## SrHgIn2Ge in I4mm
PET-MAD-S 1.6 (machine-learned potential) results
atomic volume: 26 Å3/atom

## Na2TiCrTe4 in P2/m
TM results
atomic volume: 26 Å3/atom

## Cd3IrAu2 in P4/mmm
PET-OMAD-S (machine-learned potential) results
atomic volume: 17 Å3/atom

## IrIn6 in P4/mmm
LDA results
atomic volume: 23 Å3/atom

## wurtzite GaN in P63mc
PBEsol results
atomic volume: 11 Å3/atom
observed: volume 11.52 Å³/atom (diffraction)

## HgTe in F-43m, -1% uniaxial strain along [110]
TM results
atomic volume: 35 Å3/atom
observed: unstrained HgTe (F-43m): volume 33.50 Å³/atom (diffraction)

## Ti2SiGe in Pm
r2SCAN results
atomic volume: 15 Å3/atom

## rock-salt zirconium nitride, under biaxial strain of -3% in the (111) plane
PBEsol results
atomic volume: 11 Å3/atom
observed: unstrained ZrN (Fm-3m): volume 11.99 Å³/atom (diffraction)

## Sn4SiGe5 in Imm2, under biaxial strain of -2% in the (010) plane
HSE06 results
atomic volume: 26 Å3/atom

## Ta2GaC in R3m
rev-vdW-DF2 results
atomic volume: 14 Å3/atom

## NbCuAl in P4/nmm
MACE-MPA-0 (machine-learned potential) results
atomic volume: 16 Å3/atom

## GeV3C3Sn in Amm2
HISS results
atomic volume: 14 Å3/atom

## niobium disulfide in R-3m, at 1.5 GPa
GFN1-xTB (tight binding) results
atomic volume: 16 Å3/atom

## Co2NiGe2 in R3m
HSE06 results
atomic volume: 12 Å3/atom

## Mg2SeTe in P4/mmm
PBEsol results
atomic volume: 23 Å3/atom

## AlB2-type calcium disilicide
PBEsol results
atomic volume: 20 Å3/atom
observed: CaSi2 (P-3m1): volume 22.25 Å³/atom (diffraction)

## magnesium telluride in R-3m, uniaxial strain ∥ [11-20]: +2%
HSE06+D3 results
atomic volume: 33 Å3/atom
observed: unstrained MgTe (P63mc): volume 33.00 Å³/atom (diffraction)

## W4NbC5 in Amm2
PET-OMAD-S (machine-learned potential) results
atomic volume: 10 Å3/atom

## Lu3GaInN5 in Imm2
PBEsol results
atomic volume: 12 Å3/atom

## KNaMg2Si4O10F2 in C2/m
r2SCAN+rVV10 results
atomic volume: 12 Å3/atom
observed: volume 12.02 Å³/atom (diffraction)

## Ta2N in P63/mmc
r2SCAN-L results
atomic volume: 14 Å3/atom

## In3Al2P4As in R3m
r2SCAN+D4 results
atomic volume: 24 Å3/atom

## TaCo2B4 in Immm
r2SCAN results
atomic volume: 8 Å3/atom

## LaRuP in P63/mmc
TM results
atomic volume: 20 Å3/atom

## WVS3Te in P3m1
r2SCAN+D3(BJ) results
atomic volume: 19 Å3/atom

## ScNiRh2B2 in Cccm
PBEsol results
atomic volume: 12 Å3/atom

## HfGa7 in Fm-3m
rev-vdW-DF2 results
atomic volume: 18 Å3/atom

## YGaSi2O7 in C2
LDA results
atomic volume: 11 Å3/atom

## GaBr2I in P63/mmc
PET-OMat-S (machine-learned potential) results
atomic volume: 43 Å3/atom

## KSnH in P21/m
r2SCAN results
atomic volume: 28 Å3/atom

## CrPt2Pd in P4/mmm
HSE06 results
atomic volume: 15 Å3/atom

## Pt5In in P-62m, under biaxial strain of +0.8% in the (0001) plane
PET-OMat-S (machine-learned potential) results
atomic volume: 17 Å3/atom